Calculated properties

Formula	Symmetry	Case	Functional	Volume [Å³ per atom]	experiment
KCl3	Pnnm	-	r²SCAN+rVV10	28.1	-
cubic perovskite strontium metasilicate	-	-	DFT (r2SCAN)	9.8	SrSiO3 (C2/c): volume 14.92 Å³/atom (293 K, diffraction)
potassium trichlorostannate (KSnCl3)	#36	-	r²SCAN+rVV10	29.2	-
ZnPb3BaF10	#8	-	DFT (r2SCAN)	15.8	-
Os2Sc	#194	-	DFT (r2SCAN)	16.5	-
RaPdAs	P213	-	DFT (r2SCAN)	27.2	-
CuYTe2	#166	-	DFT (r2SCAN)	26.7	-
InGeAsO6	#149	-	DFT (r2SCAN)	10.5	-
Ga4NiLuH	#63	spin-restricted	DFT (r2SCAN)	14.6	-
Au9Y8Na2	#139	-	r²SCAN+rVV10	23.2	-
Ta4Si5As3	#99	-	DFT (r2SCAN)	15.9	-
Au3Pd2Pr	#44	-	DFT (r2SCAN)	19.1	-
InPd2La	#225	-	DFT-PBE	21.8	InPd2La (P63/mmc): volume 21.84 Å³/atom (293 K, diffraction)
Pd2TlS3	#166	-	r²SCAN+rVV10	21.3	-
copper aluminum disulfide (CuAlS2)	#26	-	HSE06+D3	17.9	CuAlS2 (I-42d): volume 18.57 Å³/atom (diffraction)
tetragonal bismuth oxychloride	-	-	optB86b-vdW	18.8	volume 18.49 Å³/atom (293 K, diffraction)